Ba2ZrPbO6 [I4/m] by DFT-PBEsol (remark: doubtful: the cell is unstable against strain in DFT) → Young's modulus (Hill average) 82.43 GPa, Poisson's ratio (Hill average) 0.403
yttrium chromium oxide Y4Cr3O12 [R-3, No. 148] by DFT-r2SCAN → largest spin moment on one atom 2.130 μB
yttrium scandium indium nitride Y3Sc4InN8 [Pm, No. 6] by DFT-r2SCAN (remark: doubtful: it includes the strain energy of another functional's geometry) → formation energy -1.81 eV/atom
Ta5NbC3N3 [Imm2, No. 44] by PET-OMat-S (machine-learned potential) → formation energy -0.73 eV/atom
W2TiGeSi5 [I4mm, No. 107], (001) biaxial strain, ε = +1% by DFT-PBEsol → volume 14.0 Å³/atom
SiO2 [I4_1/amd, No. 141], pressure: 1.5 GPa by PET-MAD-S 1.6 (machine-learned potential) → volume 8.5 Å³/atom; vs observed: SiO2 (P3121) at ambient pressure: volume 12.56 Å³/atom (diffraction)
hafnium titanium nitride Hf3Ti4N7 [C2/m, No. 12] by DFT-PBEsol → volume 10.3 Å³/atom
Ti-Nb compound Ti9Nb [P-6m2, No. 187], pressure: 10 GPa by DFT (LDA) → volume 15.1 Å³/atom
cobalt nickel silicide CoNiSi4 [P4/mmm, No. 123], (001) biaxial strain, ε = +2% by GFN1-xTB (tight binding) → energy relative to the unstrained cell 2.953 meV/atom, mean in-plane stress, positive in tension 1.583 GPa
tungsten molybdenum manganese boride WMoMnB2 [Cmmm, No. 65] by PET-OMat-S (machine-learned potential) → volume 10.6 Å³/atom
InGaTe2 [P63mc] by PET-OMat-S+D3(BJ) (machine-learned potential) → formation energy -0.28 eV/atom
h-BN [P6_3/mmc, No. 194], uniaxially strained by -0.8% along [1-100] by HSEsol (remark: doubtful: the cell may not be fully relaxed) → computed band gap 4.80 eV; vs observed: unstrained BN (hexagonal, P63/mmc): band gap 6.4 eV (approximate)